DFT results

According to PBE, SnSi7C8 (P3m1, no. 156) has a conduction-band effective mass of 0.39 m_0.
According to r2SCAN+D3(BJ), ZrSe3 (P21/m) (+0.75% uniaxial strain along [100]) has a strain energy of 0.341 meV per atom and an axial stress under uniaxial loading (tensile positive) of 0.678 GPa.
At the MACE-MPA-0 (machine-learned potential) level, hexagonal diamond silicon (-1.5% (0001) biaxial strain) shows a lowest optical phonon frequency at Γ (imaginary shown as negative) of 132.8 1/cm.
According to LDA, aluminium phosphide (P6_3/mmc, no. 194) has a mean atomic volume of 23.9 Å³ per atom.
According to PBE+D3(BJ), GaAl4As5 (Imm2, no. 44) (remark: doubtful) has a conduction-band effective mass of 0.33 m_0.
At the PBEsol level, ilmenite-type NiMnO3 (R-3) shows a net magnetic moment μ of 0.20 Bohr magnetons per atom. In the lab, it shows a saturation moment per atom of 0.152 μB (0 K).
According to PBEsol, Pt4GeSi (C2/m, no. 12) has a lattice parameter along the a axis of 7.270 Å, a lattice constant b of 3.928 Å, a c-axis lattice parameter of 7.292 Å, a volumetric mass density of 15.38 g/cm³, a mean nearest-neighbour (NN) spacing of 2.457 Å and a lattice parameter β (conventional cell) of 114.0 deg.
At the PBEsol level, Al4GaN5 (R3m, no. 160) shows a hole effective mass (harmonic mean over directions) of 0.683 m_0.
At the PBE level, GeHfO3 (Amm2) (at 6 GPa) shows a lattice parameter along the a axis of 3.985 Å, a lattice constant b of 5.762 Å, a c-axis lattice parameter of 5.953 Å, a volumetric mass density of 7.267 g/cm³, a mean nearest-neighbour (NN) spacing of 1.960 Å and a smallest first-neighbour distance of oxygen of 1.916 Å.
At the PBE level, SrNi2AuGe (P4/nmm) shows an enthalpy of formation of -0.32 eV per atom.
According to optB86b-vdW, CuPt-ordered In2PAs (+2% (0001) biaxial strain) has a strain energy of 7.510 meV per atom and a ⟨σ_∥⟩ (tension positive) of 2.171 GPa.
At the PBEsol level, K2TlScBr6 (Fm-3m, no. 225) shows a volumetric mass density of 3.636 g/cm³, a mean nearest-neighbour (NN) spacing of 2.946 Å, a lattice parameter along the a axis of 11.38 Å and a mean bond length between the Sc site and its 6 nearest neighbours of 2.618 Å.
According to PBE, Cs2HfI6 (Fm-3m) (remark: doubtful) has a conduction-band effective mass of 1.11 m_0.
At the SevenNet-l3i5 (machine-learned potential) level, TlBiSe2 (R-3m) shows a mean atomic volume of 30.8 Å³ per atom.
According to r2SCAN0, ScCu2GaO4 (P-3m1, no. 164) (keeping the ScCu2InO4 lattice) has a computed E_g^dir of 3.925 eV.
According to PBE0@PBE, rocksalt potassium chloride (-2.4% (001) biaxial strain) has a computed bandgap of 7.23 eV. Experiment gives unstrained KCl (rock-salt, Fm-3m) a band gap of 8.5 eV (approximate).
According to r²SCAN, CsNbSe3 (Pm-3m) has a volumetric mass density of 5.592 g/cm³, a mean nearest-neighbour (NN) spacing of 2.794 Å, a lattice parameter along the a axis of 5.160 Å and a mean bond length between the Se site and its 2 nearest neighbours of 2.580 Å.
At the PBEsol level, CsLaCl4 (R-3m, no. 166) shows a computed E_g^dir of 4.288 eV.
At the PET-MAD-S 1.6 (machine-learned potential) level, Ta3Ti2V2C7 (R-3m, no. 166) (+0.75% (11-20) biaxial strain) shows a strain energy of 1.696 meV per atom and a ⟨σ_∥⟩ (tension positive) of 3.497 GPa.
At the PBE level, a 2D sheet of ZrHfS2Se2 shows an ionisation energy of 5.88 eV.
According to rev-vdW-DF2, FeZnTe2 (P-4m2, no. 115) (+1.2% (001) biaxial strain) has a lattice parameter along the a axis of 4.089 Å, a c-axis lattice parameter of 6.025 Å, a volumetric mass density of 6.205 g/cm³, a mean nearest-neighbour (NN) spacing of 2.663 Å, a smallest first-neighbour distance of tellurium of 2.663 Å and a d_max from Te to its first coordination shell of 2.663 Å.
According to EAM (force field), Pt2Al3 (P-3m1) (at 12 GPa) has a mean atomic volume of 15.1 Å³ per atom.
According to PET-MAD-S 1.6 (machine-learned potential), PbSn4SeTe4 (I4mm, no. 107) has an enthalpy of formation of -0.34 eV per atom.
At the PBE level, Ga2AlN3 (Cm, no. 8) (+0.75% (001) biaxial strain) shows a d_max from Al to its first coordination shell of 1.931 Å and an ε_⊥ (normal to the (001) plane) of -0.525 %.
According to PBE+rVV10L, MnCo (P4/mmm) has a computed bandgap of 0.00 eV.
According to WC, rubidium cadmium trifluoride (Pm-3m, no. 221) has a computed E_g^dir of 4.589 eV.
At the PBEsol level, NaCl-type lutetium mononitride (+0.8% (001) biaxial strain) shows a strain energy of 2.243 meV per atom, a ⟨σ_∥⟩ (tension positive) of 3.530 GPa and a density of electronic states g(E) within roughly 0.2 eV on either side of the Fermi level of 0.040 states/eV per atom.
According to LDA, Mo2S3Se (P2_1/m, no. 11) ([010] axis strained uniaxially by +1%) has a computed bandgap of 0.62 eV. In the lab, Mo2S3Se (alloy, P63/mmc) shows an optical gap of 1.79 eV (1 layer, photoluminescence).
At the PBE level, TmCd (Pm-3m, no. 221) shows a mean atomic volume of 27.1 Å³ per atom. Experimentally, TmCd (Pm-3m) has a volume of 24.21 Å³/atom (diffraction).
At the PBE level, Ta2V2Ni2B (I-4m2) shows an enthalpy of formation of -0.25 eV per atom.
At the PBEsol level, Ga5Sb4As (R3m, no. 160) shows a mean atomic volume of 27.4 Å³ per atom.
At the PET-OMat-S+D3(BJ) (machine-learned potential) level, Mg3HgSe4 (Pm, no. 6) shows a mean atomic volume of 26.7 Å³ per atom.